Ni2ZrO5 (P-1)
functional: r²SCAN+U
density: 5.03 g/cm³
energy above competing phases: 258 meV/atom

AgNiPS4 (P21/m, monoclinic)
functional: r²SCAN+rVV10
largest atomic moment: 1.40 μB
magnetisation: 0.00 T
lead of parallel spins over the best other order: -20.5 meV per magnetic atom

N4Sc2W (Fd-3m, cubic)
functional: DFT (r2SCAN)
net magnetic moment: 0.00 μB per atom

C3Lu2MnV (Cm, monoclinic), double counting: fixed, bands: r2scan, kelvin: 600
functional: r²SCAN+DMFT at 600 K with a fixed double counting, paramagnetic
paramagnet's gap by DMFT: 0.0 eV
paramagnet's largest lasting local moment along one axis by DMFT: 0.61 μB
largest instantaneous local moment along one axis by DMFT: 2.04 μB

CdCoS2 (R3m, rhombohedral)
functional: DFT (r2SCAN)
volume: 21.6 Å³ per atom

Hf3V2C2 (I4/mmm)
functional: DFT (r2SCAN)
computed band gap: 0.00 eV

PtTe (R-3m, rhombohedral)
functional: DFT (r2SCAN)
bulk modulus: 41 GPa

Ta6AlBi (F4132)
functional: DFT (r2SCAN)
formation energy: -0.02 eV per atom

As3Be2PSn2 (C2, monoclinic), (20-1)-oriented surface
functional: r²SCAN+rVV10
surface energy: 1.06 J/m²

Mg4HfN4 (C2/m), no spin
functional: DFT (r2SCAN)
formation energy: -1.16 eV per atom

β-Fe2O5P
functional: r²SCANh
largest atomic moment: 3.80 μB
magnetisation: 0.00 T
lead of parallel spins over the best other order: -57 meV per magnetic atom
expt.: Fe2O5P (Pnma): ordered moment = 4.22 μB (for Fe, the larger of two iron sites, at 12.1 K)

PdSe4V (P-3m1, trigonal)
functional: DFT (PBEsol)
density: 6.63 g/cm³
energy above competing phases: 78 meV/atom
states at Fermi level: 0.51 per eV per atom